First-principles data

Q: What does optB86b-vdW give for tetragonal RhV2 (space group I4/mmm)?
A: The N(E) within ~0.2 eV of EF is 1.515 states/eV per atom and the average electron speed at the Fermi level is 2.688 10⁵ m/s.

Task: estimate the r2SCAN+D3(BJ) result for SnMo2S8 (space group P-3m1).
Answer: N(E) within ~0.4 eV of EF 0.381 states/eV per atom

Task: estimate the r²SCAN result for rhombohedral Ge7Si2C (space group R3m) (at 12 gigapascals).
Answer: calculated band gap 0.00 eV

Q: What does LDA (VWN) give for RuAlCo (space group Pmm2) (remark: not the ground state)?
A: The N(E) within ~0.2 eV of EF is 0.696 states/eV per atom, the spin polarization ratio near the Fermi energy is 4.12 % and the maximum site-projected spin moment is 0.984 μ_B.

Task: estimate the SevenNet-0 (machine-learned potential) result for monoclinic Sc6As3Sb2Bi (space group C2/m).
Answer: E_form -1.15 eV per atom

Q: What does SCAN+rVV10 give for CO2 (space group Pnma) (started as Pnma)?
A: The mean atomic volume is 13.0 Å³ per atom.
In the lab, CO2 (Pa-3) shows a volume of 14.82 Å³/atom (150 K, diffraction).

Q: What does vdW-DF3-opt1 give for tetragonal OsNaCsO4 (space group I-4)?
A: The mean atomic volume is 22.4 Å³ per atom.

Task: estimate the rigid-ion Morse (force field) result for orthorhombic strontium orthogermanate (space group Fddd) (-0.8% strain applied along the [100] axis).
Answer: mean atomic volume 16.6 Å³ per atom

Q: What does SevenNet-l3i5 (machine-learned potential) give for orthorhombic AlCu3Pt (space group Imm2)?
A: The mean atomic volume is 13.1 Å³ per atom.

Task: estimate the MACE-MPA-0 (machine-learned potential) result for monoclinic NbTaK2O6 (space group Cm).
Answer: E_form -2.71 eV per atom

Q: What does PBEsol+DMFT give for monoclinic Al5AuNi2 (space group P2)?
A: The maximum long-time d-shell magnetic moment in the paramagnetic phase is 0.042 μ_B, the largest equal-time local magnetic moment of any d shell is 0.964 μ_B and the quasiparticle mass renormalization is 1.102.

Task: estimate the SG4 result for rhombohedral ZnPbTe2 (space group R3m) ((0001) biaxial strain, ε = -2%).
Answer: CBM effective mass 0.34 m₀

Q: What does mBJ give for orthorhombic C8O4Te2 (space group Pca2_1)?
A: The hole effective mass mh* harmonically averaged over directions is 2.686 m₀.

Task: estimate the LDA result for AlAs (space group Cmcm) (remark: doubtful).
Answer: average electron speed at the Fermi level 5.763 10⁵ m/s

Q: What does r²SCAN give for rhombohedral Ga2Al5P6As (space group R3m) (at 2 gigapascals)?
A: The mean atomic volume is 20.3 Å³ per atom.

Task: estimate the HSE result for rock-salt lead telluride (space group Fm-3m).
Answer: calculated band gap 1.18 eV
In experiments on it, the band gap is 0.31 eV (cubic, 298 K).